DFT results

optB86b-vdW run on CsRb2TaO8 (I-42m) finished: volume = 17.4 Å³/atom
r²SCAN run on LiAsSe2 (C2/m) finished: volume = 22.5 Å³/atom; vs lab value: LiAsSe2 (Cc): volume 21.74 Å³/atom (100 K, diffraction)